Simulation summary

The (110) surface of alpha-CuInSe₂ (thickness t = 4.1 Å) was studied in LDA, where its calculated direct gap E_g,dir equals 1.113 eV. In experiments on bulk CuInSe2 (chalcopyrite, I-42d), the band gap is 1.04 eV (single crystal, 300 K, spectroscopic ellipsometry).
Within HSE06@PBE, the (0001) surface of beta-Ge₃N₄ (thickness t = 4.7 Å) is found to have an IP of 6.93 eV.
InGa3P3Sb in P1 was studied in MACE-MPA-0 (machine-learned potential), where its average volume per atom equals 24.3 A^3/atom.
Within r²SCAN+D3(BJ), a neutral Va(N) center in Ta₂CN in P3m1, trigonal (36-atom supercell, elemental reference states) is found to have a formation energy E_f of 1.98 eV.
In6Ga2As7N in Pm was studied in PET-MAD-S 1.6 (machine-learned potential), where its formation enthalpy equals -0.25 eV/atom.
Within r²SCAN, the (101̄0) surface of wurtzite ZnSe (thickness t = 10.5 Å) is found to have a surface energy of 0.38 J/m^2. Experimentally, ZnSe (F-43m) has a surface energy of 0.6 J/m² ((110) face, fracture energy, fracture experiments).
Within SevenNet-0 (machine-learned potential), HfWCN in P3m1, trigonal is found to have a bulk modulus B_0 of 348 GPa.
Within r²SCAN, a neutral Va(O) center (next to 1 Al) in MgAl₂TiO₆ in P3̄m1, trigonal (40-atom supercell) (remark: doubtful: the moment doesn't fit the electron count, so bands are partly filled on this k-mesh) is found to have a net μ_spin per cell of 1.15 Bohr magnetons and a largest local spin magnetic moment μ_spin of 0.148 Bohr magnetons.
Within PBEsol, In₂Ga₃AlSb₂As₄ in Cm, monoclinic is found to have a ΔH_mix relative to In₂Ga₃AlAs₆ (Cm) and In₂Ga₃AlSb₆ (Cm) of 12.66 meV atom⁻¹.
InGa2AlAs4 in Cm was studied in PET-OMAD-S (machine-learned potential), where its average volume per atom equals 24.1 A^3/atom.
A Cl(O) center (next to 1 Ir and 2 Nb) in Ir₂NbVO₈ in Pmmm, orthorhombic (substituted fraction x = 1/16) was studied in PBEsol, where its unit-cell parameter a equals 3.117 Å, its lattice constant b equals 6.369 Å, its c-axis length equals 6.700 Å, its ⟨d_NN⟩ (dopant site, 3-fold coordination) equals 2.292 Å and its change in average atomic volume equals 3.932 %.
A neutral As(Al) center in Ga₅AlAs₆ in R3, rhombohedral (48-atom supercell) was studied in PBE+D3(BJ) (remark: doubtful), where its net μ_spin per cell equals 0.001 Bohr magnetons.
Within r²SCAN, GeSn2Si3N8 in Pm is found to have a low-frequency dielectric constant of 9.9.
AlInGa₂Sb₄ in Pm, monoclinic was studied in PBEsol, where its calculated band-gap energy equals 0.00 eV.
Li₂TaNbO₆ in R3, rhombohedral was studied in HSE06, where its calculated band-gap energy equals 4.92 eV.
Within MS2, Pd₅AuAl₉ in C2/m, monoclinic (short dopant–dopant distance) (remark: doubtful: it includes the strain energy of another functional's geometry) is found to have a pair interaction energy E_int (negative values indicate attraction) of 0.103 eV.